DFT results

Q: What does GGA-PBE give for the (100) surface of SnSi2CGe2 (Imm2) (3.8 Å film)?
A: The electron affinity (EA) is 4.07 eV.

Task: estimate the TPSS result for trigonal K2As2SnS6 (P-3, no. 147).
Answer: computed max. energy gap near EF 1.132 eV and computed HOMO-LUMO energy gap ΔEHL 1.132 eV
As measured, it has a band gap of 1.89 eV (powder, diffuse reflectance).

Q: What does r2SCAN+rVV10 give for the (10-10) surface of Mn3Ir (P63/mmc) (8.9 Å film) (remark: doubtful)?
A: The work function is 4.99 eV.

Q: What does GGA-PBEsol give for the (11-20) surface of Ga2AlN3 (P3m1) (6.3 Å film)?
A: The E_surf is 2.07 J/m^2.

Task: estimate the optB88-vdW result for a (010)-oriented surface of orthorhombic WNbGeSi3 (Amm2, no. 38) (9.2-Å-thick slab) (remark: doubtful: it includes the strain energy of another functional's geometry).
Answer: E_surf 2.08 J/m^2

Task: estimate the r2SCAN meta-GGA result for Ga3Al4P7 (R3m).
Answer: unit-cell edge length a 3.867 Å and cell parameter along the c axis 66.29 Å

Q: What does PW91 give for a (10-10)-oriented surface of hexagonal CuScSi (P-62m, no. 189) (16.4-Å-thick slab) (remark: doubtful: it includes the strain energy of another functional's geometry)?
A: The E_surf is 1.91 J/m^2.

Task: estimate the PET-OMAD-S (machine-learned potential) result for HfWN2 (P-6m2).
Answer: bulk modulus B 291 GPa

Q: What does GGA-PBEsol give for P substituting for O in MgO (Fm-3m) (1 in 16)?
A: The unit-cell edge length a is 4.308 Å, the mean distance between the dopant and its 6 nearest neighbours is 2.335 Å and the relative change in mean atomic volume is 7.143 %.

Task: estimate the PET-OMat-S (machine-learned potential) result for trigonal FeCrSb2 (P-3m1, no. 164).
Answer: C44 88.39 GPa, ν_VRH 0.212, polycrystalline longitudinal elastic wave velocity vl 4.520 km/s, S-wave velocity of the polycrystalline material 2.733 km/s and elastic-constant Debye temperature TD 338.0 K

Q: What does PW91 give for a neutral N vacancy in AlGaN2 (R-3m) (52-atom cell)?
A: The computed max. energy gap near EF is 2.055 eV and the computed HOMO-LUMO energy gap ΔEHL is 0.000 eV.

Q: What does GGA-PBEsol give for the (11-20) surface of In3PAsSb (P3m1) (6.5 Å film)?
A: The ionization potential (IP) is 4.92 eV.

Task: estimate the revPBE result for tetragonal Al4NiCo2Pt (P4/mmm, no. 123).
Answer: D(E) averaged from about 0.4 eV below to about 0.4 eV above EF 0.483 states/eV per atom

Q: What does GGA-PBE give for hexagonal CoNiP (P-62m)?
A: The mixing energy relative to Ni2P and Co2P in the P-62m structure is 0.968 meV per atom.

Task: estimate the DFT-LDA result for a (100)-oriented surface of tetragonal Ga3Zr (I4/mmm, no. 139) (3.9-Å-thick slab).
Answer: D(E) averaged from about 0.2 eV below to about 0.2 eV above EF 0.742 states/eV per atom

Task: estimate the GGA-PBE result for a (110)-oriented surface of orthorhombic tridymite (SiO2) (C2221, no. 20) (4.3-Å-thick slab).
Answer: computed E_gap 5.45 eV
In experiments on bulk SiO2 (α-quartz, P3121), the band gap is 8.9 eV.